Calculated properties

Compound	Symmetry	Case	Method	Result	experiment
KMo2AgC2	P-6m2	-	GGA-PBE	lattice parameter a 3.159 Å; unit cell dimension c 10.99 Å	-
TaP2	C2/m	-	GGA-PBEsol	lattice parameter a 8.826 Å; length of lattice vector b 3.249 Å; unit cell dimension c 7.471 Å; density 8.631 g/cm^3; mean nearest-neighbor separation 2.445 Å; β angle of the conventional unit cell 119.2 degrees	a = 8.869, b = 3.269, c = 7.499 Å (single crystal, single-crystal X-ray diffraction, on the paper's own axes), density = 8.41 g/cm³ (NbAs2 type)
W3GeSi5	Cm	In_Si (site 5 of 5), substitution level 1/15	GGA-PBEsol	lattice parameter a 8.608 Å; length of lattice vector b 3.237 Å; unit cell dimension c 9.729 Å; average distance from the impurity site to the 10 nearest atoms 2.716 Å; lattice volume change on a per-atom basis 2.325 %	-
hexagonal GST147	P-3m1	Zn_Sb (site 2 of 2), substitution level 1/12	rev-vdW-DF2	lattice parameter a 4.275 Å; unit cell dimension c 23.75 Å; average distance from the impurity site to the 6 nearest atoms 3.138 Å; lattice volume change on a per-atom basis -0.967 %	-
SnZnSe2	R3m	-	PBE+D3(BJ)	lattice parameter a 3.982 Å; unit cell dimension c 23.45 Å; density 5.292 g/cm^3; mean nearest-neighbor separation 2.563 Å; average spacing between neighboring layers 7.816 Å	-
ordered Hf0.75Zr0.25Se1.25Te0.75	Pm	-	PBE+D3(BJ)	lattice parameter a 6.530 Å; length of lattice vector b 3.789 Å; unit cell dimension c 12.62 Å	-
TaTe4 (tantalum tetratelluride)	P4/mcc	-	GGA-PBEsol	lattice parameter a 6.487 Å; unit cell dimension c 6.776 Å; density 8.051 g/cm^3; mean nearest-neighbor separation 2.862 Å; minimum distance between any two atoms 2.862 Å	a = 6.515, c = 6.811 Å (X-ray diffraction)
MoGe	P213	-	GGA-PBEsol	lattice parameter a 4.943 Å; density 9.274 g/cm^3; mean nearest-neighbor separation 2.484 Å; minimum distance between any two atoms 2.484 Å	-